When Ba2CdTe3 (#62) is calculated with r2SCAN+rVV10, the atomic volume is 37.4 Å^3/atom. In experiments on it, the volume is 37.20 Å³/atom (293 K, diffraction).

When AuHf3N (#221) is calculated with r2SCAN+rVV10, the ΔE_f is -1.04 eV/atom.

When the (0001) Fe9HoSc2 surface (#166) is calculated with r²SCAN, the surface energy σ is 2.15 J/m^2.

When the (111) AsCoZr2 surface (#11) is calculated with r²SCAN, the work function φ is 3.94 eV.

We ran r²SCAN on B-Nb2O5 (#15) and found that its D_calc is 5.22 g/cm³, its formation energy ΔE_cp relative to the most competing phases is -75 meV/atom and its cohesive energy is 6.73 eV/atom. Experiment gives it a density of 5.29 g/cm³ (B, X-ray). Experiment gives Nb2O5 (phase not stated) a cohesive energy of 6.79 eV per atom.

When the (130) Au4K3 surface (#63) is calculated with r²SCAN, the work function φ is 2.51 eV.

When orthorhombic GdO3Ti is calculated with r²SCAN, the D_calc is 7.16 g/cm³, the formation energy ΔE_cp relative to the most competing phases is 1 meV/atom and the cohesive energy is 6.93 eV/atom.

When P at an interstitial site (P_i) in cristobalite-like GeSe2 (#122) is calculated with r2SCAN+rVV10, against HSE06's band edges, the donor level below the CBM is 1.49 eV, the acceptor ionisation energy (E_A − E_V) is 0.89 eV and the ionization energy of the deepest defect level, measured from the nearer band edge is 0.89 eV.